Simulation summary

formula & symmetry & case & experiment & theory & remark & result \\
\hline
TaNbN2 & P-6 & -1.5% biaxial strain in the (0001) plane & - & DFT (PBE) & - & V/N 11.3 A^3/atom \\
S & #152 & (11-20) biaxial strain, ε_∥ = +2.4%, ε_⊥ = 0 & unstrained S (Fddd): band gap 2.65 eV (direct) & DFT-LDA & - & calculated electronic band gap 1.49 eV \\
InAlPSb & #160 & in the unit cell of InGaPSb & - & DFT (PBE) & - & bulk modulus B 53 GPa \\
ScGe2SbS5 & #156 & - & - & rev-vdW-DF2 & - & V/N 21.4 A^3/atom \\
WS2 & #194 & pressure: 2 GPa & WS2 (2H, P63/mmc) at ambient pressure: band gap 1.35 eV (bulk) & hybrid DFT (HSE06) & - & calculated electronic band gap 1.22 eV \\
GaAl2N3 & #36 & -1.6% biaxial strain parallel to (001) & GaAl2N3 (alloy, P63mc): band gap 4.87 eV (film, optical transmittance and reflectance) & PBEsol+D3(BJ) & - & calculated electronic band gap 3.55 eV \\
InNbP2I2 & P2/m & - & - & optB88-vdW & - & electronic DOS in a window of about ±0.2 eV centered on the Fermi energy 0.537 states/eV per atom \\
PdSi & #129 & - & - & DFT (PBEsol) & - & electronic DOS in a window of about ±0.2 eV centered on the Fermi energy 0.246 states/eV per atom; mean carrier speed at the Fermi energy 7.304 10⁵ m/s \\
LaRh2As2 & P4/nmm & - & - & MACE-MPA-0 (machine-learned potential) & - & formation energy -0.99 eV/atom \\
AgCo & #166 & - & - & DFT (PBE) & - & V/N 14.6 A^3/atom \\
Mg2Zn3O5 & #8 & -2.4% biaxial strain parallel to (001) & - & rigid-ion Morse (force field) & - & V/N 11.7 A^3/atom \\
Hf3NbN4 & #166 & -1% biaxial strain parallel to (0001) & - & PET-OMAD-S (machine-learned potential) & - & energy relative to the unstrained structure 2.781 meV atom⁻¹; mean in-plane normal stress in the tension-positive convention -3.954 GPa \\
Ge2As2Te5 & #164 & pressure: 1 GPa & - & GW (G0W0 from PBE) & - & calculated electronic band gap 0.26 eV \\
SrBiO2I & #63 & +0.5% biaxial strain parallel to (010) & unstrained SrBiO2I (Cmcm): volume 22.80 Å³/atom (diffraction) & DFT (PBEsol) & - & V/N 22.6 A^3/atom \\
PX-phase PbTiO3 & - & +1.5% biaxial strain parallel to (001) & unstrained PbTiO3 (I4/m): volume 14.65 Å³/atom (293 K, diffraction) & DFT (PBE) & - & V/N 15.6 A^3/atom \\
Ba2Cu2CS & #187 & - & - & DFT (PBEsol) & - & formation energy -0.18 eV/atom \\
GaAl3As4 & #38 & - & - & r2SCAN+D3(BJ)-ATM & - & ε(0) 10.9 \\
LiOsPb2O6 & #225 & - & - & DFT (PBEsol) & - & calculated electronic band gap 0.00 eV \\
Y2Sc4AlN7 & R3m & - & - & PET-OMat-S (machine-learned potential) & - & V/N 12.0 A^3/atom \\
L12 YAl3 & #221 & - & - & DFT (r2SCAN) & without LO-TO splitting & highest Γ-point phonon frequency 303 cm-1 \\
TiPt7Si5Ge3 & Pm & - & - & DFT-LDA & doubtful: it includes the strain energy of another functional's geometry & formation energy -0.63 eV/atom \\
Ge4SnSiN8 & #160 & - & - & DFT (PBEsol) & - & CBM effective mass 0.41 m0 \\
YVO4 & #141 & - & volume 13.28 Å³/atom (diffraction) & DFT (PBEsol) & - & V/N 13.1 A^3/atom \\
MnCoPtNi & #47 & (001) biaxial strain, ε_∥ = +3%, ε_⊥ = 0 & - & DFT-LDA & - & electronic DOS in a window of about ±0.2 eV centered on the Fermi energy 1.357 states/eV per atom; mean carrier speed at the Fermi energy 2.378 10⁵ m/s; electron spin polarization in an energy window around E_F 20.41 %; highest spin moment of any atom 2.824 μB \\
WTiO4 & #65 & - & - & DFT (PBEsol) & doubtful: it includes the strain energy of another functional's geometry & formation energy -2.52 eV/atom \\
Cu2CdSnO4 & #164 & [1-100], [11-20] shear strain component = +1.2% & - & DFT (PBEsol) & - & net magnetic moment μ 0.08 μB/atom \\
RbNaH2O2 & Pm & -3% uniaxial strain along [001], other dimensions held & - & GW (G0W0 from PBE) & - & calculated electronic band gap 5.27 eV \\
CaIn2Si2 & #99 & under uniaxial strain of +0.5% in the [001] direction & - & PET-OMat-S (machine-learned potential) & - & energy relative to the unstrained structure 0.090 meV atom⁻¹; uniaxial stress σ (positive in tension) 0.210 GPa \\
ScInSi2O7 & #5 & +1% biaxial strain parallel to (010) & - & DFT (PBEsol) & - & lattice parameter a 6.636 Å; b lattice parameter 8.488 Å; c lattice constant 4.764 Å; density 4.160 g/cm³; mean nearest-neighbor separation 1.723 Å; shortest bond length from Si to its first coordination sphere 1.627 Å \\
InGaPAs & #24 & under uniaxial strain of -1.5% in the [010] direction & - & DFT (PBEsol) & - & lattice parameter a 5.778 Å; b lattice parameter 5.665 Å; c lattice constant 11.65 Å; density 5.061 g/cm³; mean nearest-neighbor separation 2.440 Å; shortest bond length from Ga to its first coordination sphere 2.381 Å \\
SiGe2N4 & #11 & +1% biaxial strain parallel to (001) & - & DFT (PBEsol) & - & V/N 12.0 A^3/atom \\
V3CrO8 & #12 & +1.5% biaxial strain parallel to (100) & - & DFT (PBE) & - & maximum first-shell O–neighbour separation r_max 1.967 Å; out-of-plane strain ε_⊥ for the (100) orientation -1.809 % \\